WMoS2Se2 (space group P-6m2) by PBE+D3(BJ) => lattice constant a 3.211 Å, lattice constant c 12.46 Å, density 7.492 g/cm³, mean distance to the nearest neighbour 2.467 Å, shortest distance from S to its first shell of neighbours 2.420 Å, longest distance from S to its first shell of neighbours 2.420 Å
CoAuSe4 (space group P21/c), (001) in-plane biaxial strain of +2% by PBE => density of states within about 0.4 eV of the Fermi level 0.543 states/eV per atom, energy relative to the unstrained cell 5.869 meV/atom, mean in-plane stress, positive in tension 2.362 GPa
Au2PdSn (space group C2/m), at 0.5 GPa by PBE => volume 19.1 Å³ per atom
NbTaAl10 (space group P312) by PET-OMat-S (machine-learned potential) => formation energy -0.20 eV per atom
Al3NPAs (space group Imm2) by PET-OMAD-S (machine-learned potential) => shear modulus (Hill average) 47.68 GPa, Young's modulus (Hill average) 123.5 GPa, Poisson's ratio (Hill average) 0.295, Vickers hardness (empirical estimate) 7.200 GPa, longitudinal speed of sound in a polycrystal 7.096 km/s, transverse speed of sound in a polycrystal 3.828 km/s
ScNb3 (space group P2/m), ε_[100] = -2%, uniaxial by PBEsol => density of states within about 0.2 eV of the Fermi level 1.302 states/eV per atom, uniaxial stress, positive in tension -1.517 GPa
PdIr3Ge2Si2 (space group Pm) by PBE => formation energy -0.52 eV per atom
NaCr2S4 (space group P2/m) by r2SCAN => volume 19.8 Å³ per atom
hcp Tc (space group P63/mmc), ε_[1-100] = -1.2%, uniaxial by PBEsol => density of states within about 0.2 eV of the Fermi level 0.967 states/eV per atom, mean Fermi velocity 5.232 10⁵ m/s, energy relative to the unstrained cell 2.249 meV/atom, uniaxial stress, positive in tension -4.369 GPa
DyTaO4 (space group P2/c), -3% uniaxial strain along [010], other dimensions held by CHGNet 0.3.0 (machine-learned potential) (remark: not the ground state) => energy relative to the unstrained cell 5.288 meV/atom, uniaxial stress, positive in tension -4.855 GPa
3C-SiC (space group F-43m) by PBE+D3 => volume 10.4 Å³ per atom [measured: volume 10.35 Å³/atom (diffraction)]
In3GaO6 (space group R3) by PBE => lattice constant a 5.441 Å, lattice constant c 14.41 Å, density 6.880 g/cm³, mean distance to the nearest neighbour 2.073 Å
spinel CuGa2O4 (space group Fd-3m) by LDA (remark: not the ground state) => largest spin moment on one atom 0.545 μB
Ir2RhAl3 (space group P4/mmm) by PBEsol => formation energy -0.98 eV per atom
CoNi3Si8 (space group Cmmm), ε_[010] = +1.5%, uniaxial by PBEsol => density of states within about 0.4 eV of the Fermi level 0.204 states/eV per atom, energy relative to the unstrained cell 1.283 meV/atom, uniaxial stress, positive in tension 1.956 GPa
TaWMo (space group Fmm2), (001) in-plane biaxial strain of -0.8% by PBEsol => density of states within about 0.2 eV of the Fermi level 0.458 states/eV per atom, mean Fermi velocity 8.184 10⁵ m/s
KScBr4 (space group Cmmm), +3% shear strain between [001] and [100] by PBE0 => calculated smallest direct gap 4.522 eV
Cd2HgTe3 (space group I-4m2), (001) in-plane biaxial strain of -0.8% by Stillinger-Weber (force field) => lowest optical phonon at the zone centre (negative if imaginary) 51.85 cm⁻¹
Cs2ZrPCl (space group P-6m2) by PET-OMat-S (machine-learned potential) => shear modulus (Hill average) 7.35 GPa, Young's modulus (Hill average) 19.91 GPa, elastic constant C11 40.31 GPa, elastic constant C12 30.50 GPa, elastic constant C13 5.93 GPa, elastic constant C33 43.33 GPa
Zr3TiO8 (space group Pmm2) by PBEsol => lattice constant a 3.536 Å, lattice constant b 7.079 Å, lattice constant c 5.181 Å, density 5.755 g/cm³, mean distance to the nearest neighbour 2.002 Å
SnO (space group Pmn21), (010) in-plane biaxial strain of +0.5% by HSE06@PBE => calculated smallest direct gap 2.590 eV [measured: unstrained SnO (P4/nmm): smallest direct gap 2.27 eV]
CuMn2S4 (space group Fd-3m), P = 1.5 GPa by r2SCAN => volume 17.0 Å³ per atom
CuZn2O3 (space group P3m1) by SevenNet-0 (machine-learned potential) => shear modulus (Hill average) 28.40 GPa, Young's modulus (Hill average) 79.33 GPa, elastic constant C11 173.9 GPa, elastic constant C12 119.3 GPa, elastic constant C13 97.18 GPa, elastic constant C33 179.7 GPa
ZnSe (space group P63mc), lattice fixed to that of ZnS by PBE => shear modulus (Hill average) 22.34 GPa, Young's modulus (Hill average) 62.72 GPa, elastic constant C11 138.4 GPa, elastic constant C12 99.01 GPa, elastic constant C13 83.20 GPa [measured: unstrained ZnSe (F-43m): shear modulus 28.9 GPa (polycrystal, ultrasonic pulse-echo overlap), Young's modulus 71 GPa (polycrystal)]
BaLaCuBO5 (space group P4bm), +3% shear strain between [001] and [100] by r2SCAN => density of states within about 0.4 eV of the Fermi level 0.098 states/eV per atom, energy relative to the unstrained cell 1.667 meV/atom, shear stress 1.361 GPa
Ca4GeBr4 (space group P-43m) by PBE0 => calculated band gap 1.62 eV
SnFeGe (space group Ima2), ferromagnetic configuration by PBE => volume 16.8 Å³ per atom
Ta5TiC6 (space group Pmmm) by PBE => formation energy -0.72 eV per atom
PbC (space group R-3m) by PBEsol => density 8.730 g/cm³, mean distance to the nearest neighbour 1.894 Å, lattice constant a 3.576 Å, lattice constant c 22.60 Å, mean distance from the Pb site to its 3 nearest neighbours 2.480 Å
HfZrTi2O8 (space group Pmmm), (001) in-plane biaxial strain of +2% by r2SCAN => volume 12.0 Å³ per atom
ZrCoBi (space group F-43m) by PBEsol (remark: without LO-TO splitting) => highest zone-center phonon frequency 225 cm⁻¹
Sr2TiNbO6 (space group I4/m), ε_[100] = -2%, uniaxial by PBEsol => volume 12.2 Å³ per atom